Computed values

HSE06@PBE predicts that trigonal InAl2P3 [P3m1] (at 8 GPa) has a theoretical VBM–CBM gap of 1.73 eV.
HSE predicts that TiO2(B) has a theoretical VBM–CBM gap of 4.22 eV. Experimentally, it has a band gap of 3.15 eV (bronze, TiO2(B)).
PBE+D3(BJ) predicts that trigonal MoSSe [P-3m1] has a theoretical VBM–CBM gap of 0.55 eV. Experiment gives MoSSe (Janus 1H monolayer, P3m1) an optical gap of 1.75 eV (monolayer, 77 K, photoluminescence).
vdW-DF2 predicts that tetragonal Co2NiSi6 [I4/mmm] (+0.8% biaxial strain in the (110) plane) has a theoretical VBM–CBM gap of 0.00 eV.
WC gives tetragonal BiO2 [P42/mnm] (+3.6% uniaxial strain along [001]) a theoretical VBM–CBM gap of 0.00 eV. Experiment gives unstrained BiO2 (monoclinic, C2/c) an optical gap of 2.0 eV (powder, UV-Vis diffuse reflectance).
GGA-PBE gives a nanosheet of NbW2S6 (+1% biaxial strain in its plane) a theoretical VBM–CBM gap of 0.00 eV.
PBE+D3(BJ) gives trigonal WNbS3Se [P3m1] (on the lattice of WVS3Se) a theoretical VBM–CBM gap of 0.00 eV.
HSEsol predicts that monoclinic KLiMn3O6 [C2] (at 12 GPa) has a theoretical VBM–CBM gap of 2.41 eV.
HSE06@PBE predicts that cristobalite-type GeO2 [P41212] has a theoretical VBM–CBM gap of 5.09 eV. When GeO2 (rutile, P42/mnm) is measured, the band gap is 4.68 eV (10 K, optical absorption).
PBE0@PBE gives tetragonal Li2BaTa2O7 [I4/mmm] (+1.5% uniaxial strain along [110], other dimensions held) a theoretical VBM–CBM gap of 4.67 eV.
GGA-PBE gives monoclinic Sc2Te3 [C2/c] (+3% biaxial strain in the (001) plane) a theoretical VBM–CBM gap of 0.00 eV.
HSE03 gives a sheet of FeCl3 a theoretical VBM–CBM gap of 2.77 eV.
SCAN predicts that PbSi4CGe4 [Cm] has a theoretical VBM–CBM gap of 0.00 eV.
HSE06@PBE predicts that rhombohedral GaInO3 [R32] (+1.5% uniaxial strain along [0001], other dimensions held) has a theoretical VBM–CBM gap of 3.11 eV. Measurements on unstrained GaInO3 (β-Ga2O3 type, C2/m) find a band gap of 3.3 eV (approximate).
HSE06@PBE gives orthorhombic GaAl2B3N6 [Amm2] (at 3 GPa) a theoretical VBM–CBM gap of 3.32 eV.
r²SCAN gives orthorhombic Pd3NiSi8 [Pmmm] a theoretical VBM–CBM gap of 0.00 eV.
HSE predicts that cubic SrTiO3 has a theoretical VBM–CBM gap of 3.29 eV. Experiment gives it a band gap of 3.2 eV (298 K).
HSE06@PBE predicts that tetragonal Sn2GeSiO8 [I-4] has a theoretical VBM–CBM gap of 3.39 eV.
HSE06@PBE gives B1 CsCl (-1% biaxial strain in the (001) plane) a theoretical VBM–CBM gap of 6.28 eV. Experiment gives unstrained CsCl (CsCl type, Pm-3m) a band gap of 8.3 eV (mostly low-temperature values).
HSE06@PBE gives tetragonal ordered Ga0.5Al0.5As [P-4m2] (-1.5% biaxial strain in the (001) plane) a theoretical VBM–CBM gap of 1.93 eV.
HSE gives tetragonal HfZr2TiO8 [P-4m2] a theoretical VBM–CBM gap of 3.81 eV.
GGA-PBE gives tetragonal LiGaO2 [P4/mmm] a theoretical VBM–CBM gap of 1.11 eV. Experiment gives LiGaO2 (Pna21) a band gap of 5.6 eV (powder, optical band gap).
DFT-LDA predicts that B2 AuZn [Pm-3m] (at 15 GPa) has a theoretical VBM–CBM gap of 0.00 eV. Experimentally, AuZn (CsCl type, Pm-3m) at ambient pressure has a band gap of 0 eV (a metal, no gap).
HSE gives BaCaTi2O6 [P4/mmm] (+1.8% shear strain between [110] and [001]) a theoretical VBM–CBM gap of 3.29 eV.
HSE gives a nanosheet of TiSnSSe3 a theoretical VBM–CBM gap of 0.00 eV.
GGA-PBE gives trigonal LaGdO2S [P3m1] (+3% uniaxial strain along [11-20], other dimensions held) a theoretical VBM–CBM gap of 2.30 eV.
HSE06@PBE predicts that rhombohedral NaBiS2 [R-3m] (+1.6% biaxial strain in the (0001) plane) has a theoretical VBM–CBM gap of 1.99 eV. As measured, NaBiS2 (alloy, Fm-3m) has a band gap of 1.4 eV (nanostructure, optical absorption).
HSE06+D3(BJ) gives hexagonal CsVBr3 [P63/mmc] (+4.5% biaxial strain in the (10-10) plane, other dimensions held) (remark: not the ground state) a theoretical VBM–CBM gap of 3.49 eV.
HSE06@PBE gives orthorhombic Y3TaO7 [Cmcm] a theoretical VBM–CBM gap of 5.45 eV.
r²SCAN gives monoclinic ZrTi5N6 [C2/m] (-2% biaxial strain in the (001) plane) a theoretical VBM–CBM gap of 0.00 eV.
DFT-LDA gives Ti2CrN3 [Immm] a theoretical VBM–CBM gap of 0.00 eV.
SCAN predicts that rock-salt RbBr has a theoretical VBM–CBM gap of 4.87 eV. As measured, it has a band gap of 7.2 eV (NaCl structure).